DFT results

GaAlSb2 [R3m] by r2SCAN+rVV10+SOC -> volume 28.8 Å^3/atom
Ag<sub>2</sub>CdGeSe<sub>2</sub>Te<sub>2</sub> [C2] by HSE -> volume 29.4 Å^3/atom
intermetallic WMoRhPt [Pmmm] by HSE -> volume 14.7 Å^3/atom
CaSc2HfO6 [R-3] by SevenNet-0 (machine-learned potential) -> volume 14.2 Å^3/atom
intermetallic NiCu<sub>2</sub>Sn<sub>2</sub> [P-6m2] by HSE -> volume 16.4 Å^3/atom
gold aluminum sulfide (AuAlS<sub>2</sub>) [R-3m] by LDA -> volume 18.6 Å^3/atom
antiperovskite Mn3ZnN [Pm-3m] by MS2 -> volume 12.0 Å^3/atom; vs experiment: volume = 11.88 Å³/atom (diffraction)
zinc blende InSb [F-43m] by LAK -> volume 37.5 Å^3/atom; vs experiment: volume = 34.12 Å³/atom (diffraction)
intermetallic YCoAl<sub>2</sub> [Cmcm] by HSE -> volume 17.5 Å^3/atom
zirconium titanium vanadium nitride (Zr<sub>4</sub>TiVN<sub>6</sub>) [P3m1] by SevenNet-0 (machine-learned potential) -> volume 11.3 Å^3/atom
manganese tin fluoride (MnSnF<sub>6</sub>) [P-1] by r²SCAN -> volume 14.5 Å^3/atom; vs experiment: MnSnF6 (R-3): volume = 14.93 Å³/atom (diffraction)
yttrium tantalum nitride (YTaN<sub>2</sub>) [P6<sub>3</sub>/mmc] by AM05 -> volume 11.8 Å^3/atom
strontium silver antimonide (SrAgSb) [P6<sub>3</sub>/mmc] by GGA-PBEsol -> volume 27.4 Å^3/atom; vs experiment: volume = 27.93 Å³/atom (diffraction)
intermetallic IrCuGa<sub>4</sub> [P4/mmm] by HSE -> volume 16.7 Å^3/atom
BaS3 [Aea2] by PET-OMat-S+D3(BJ) (machine-learned potential) -> volume 28.0 Å^3/atom; vs experiment: BaS3 (P21212): volume = 24.16 Å³/atom (diffraction)
Ga3AlP2As2 [Pmm2], at 1 GPa by AM05 -> volume 21.2 Å^3/atom